First-principles data

r2SCAN predicts that CsO3Cl in R3m has a mean atomic volume of 19 Å3/atom. Experiment gives it a volume of 19.67 Å³/atom (298 K, diffraction). PBEsol gives ordered Ge0.5Si0.5C in R3m (+1% (0001) biaxial strain) a theoretical minimum direct band gap of 2.031 eV.